Simulation summary

Crystal & Symmetry & System & measured & Functional & Result \\
\hline
monoclinic indium chromium oxide InCrO2 & C2/m, #12 & - & - & DFT (PBEsol) & length of lattice vector a 5.069 angstrom; unit-cell parameter b 2.990 angstrom; c lattice constant 6.754 angstrom; density ρ 6.646 g/cm3; avg. NN distance rNN 2.055 angstrom; lattice angle β of the conventional cell 104.0 ° \\
ScMnAsO & P4/nmm & spins parallel & - & DFT (PBEsol) & length of lattice vector a 3.672 angstrom; c lattice constant 8.132 angstrom; density ρ 5.780 g/cm3; avg. NN distance rNN 2.225 angstrom \\
C5H13N3O3 & P-1 & +1% biaxial strain in the (001) plane & C5H13N3O3 (P-1): a = 6.439, b = 6.765, c = 10.527 Å (single crystal, 120 K, single-crystal X-ray diffraction, on the paper's own axes) & r²SCAN+D3(BJ) & length of lattice vector a 6.480 angstrom; unit-cell parameter b 6.745 angstrom; c lattice constant 10.30 angstrom; density ρ 1.279 g/cm3; avg. NN distance rNN 1.109 angstrom; minimum distance from C to its nearest neighbors 1.089 angstrom \\
rhombohedral KLaSSe & R3m, #160 & - & - & DFT (PBEsol) & length of lattice vector a 4.311 angstrom; c lattice constant 22.16 angstrom; density ρ 4.037 g/cm3; avg. NN distance rNN 3.007 angstrom \\
monoclinic ordered Ba0.5Ca0.5Cu4P2 & C2/m, #12 & +1.5% biaxial strain in the (100) plane & - & r2SCAN meta-GGA & length of lattice vector a 7.819 angstrom; unit-cell parameter b 8.113 angstrom; c lattice constant 7.659 angstrom; density ρ 5.747 g/cm3; avg. NN distance rNN 2.427 angstrom; minimum distance from Ba to its nearest neighbors 3.295 angstrom \\
GdSnO & P4/nmm & - & - & DFT (PBEsol) & length of lattice vector a 3.930 angstrom; c lattice constant 7.865 angstrom; density ρ 7.981 g/cm3; avg. NN distance rNN 2.521 angstrom \\
hexagonal CaZnPH & P63mc, #186 & - & - & DFT (PBEsol) & length of lattice vector a 3.975 angstrom; c lattice constant 9.456 angstrom; density ρ 3.527 g/cm3; avg. NN distance rNN 2.036 angstrom \\
monoclinic Cu4Al2InBS8 & C2, #5 & +1% biaxial strain in the (001) plane & - & r2SCAN meta-GGA & length of lattice vector a 7.496 angstrom; unit-cell parameter b 10.45 angstrom; c lattice constant 7.395 angstrom; density ρ 3.960 g/cm3; avg. NN distance rNN 2.190 angstrom; minimum distance from Cu to its nearest neighbors 2.276 angstrom \\
monoclinic Ge2ZrF8 & C2/m, #12 & - & - & r²SCAN+rVV10 & length of lattice vector a 9.162 angstrom; unit-cell parameter b 7.249 angstrom; c lattice constant 5.061 angstrom; density ρ 3.960 g/cm3; avg. NN distance rNN 1.963 angstrom; lattice angle β of the conventional cell 104.3 ° \\
tetragonal ordered AgAl0.5Ga0.5Se2 & I-4, #82 & +0.8% biaxial strain in the (001) plane & - & r2SCAN meta-GGA & length of lattice vector a 6.053 angstrom; c lattice constant 10.83 angstrom; density ρ 5.259 g/cm3; avg. NN distance rNN 2.469 angstrom; minimum distance from Ga to its nearest neighbors 2.423 angstrom; maximum first-shell bond length around gallium 2.423 angstrom \\
Nb2TiN3 & Immm & -3% biaxial strain in the (100) plane & - & r2SCAN meta-GGA & length of lattice vector a 3.132 angstrom; unit-cell parameter b 4.217 angstrom; c lattice constant 9.052 angstrom; density ρ 7.659 g/cm3; avg. NN distance rNN 2.106 angstrom; minimum distance from Nb to its nearest neighbors 2.116 angstrom \\
orthorhombic LiAgCu4Ga2S8 & Amm2, #38 & -2% biaxial strain in the (010) plane & - & r2SCAN meta-GGA & length of lattice vector a 7.483 angstrom; unit-cell parameter b 7.817 angstrom; c lattice constant 10.13 angstrom; density ρ 4.287 g/cm3; avg. NN distance rNN 2.268 angstrom; minimum distance from Ga to its nearest neighbors 2.248 angstrom \\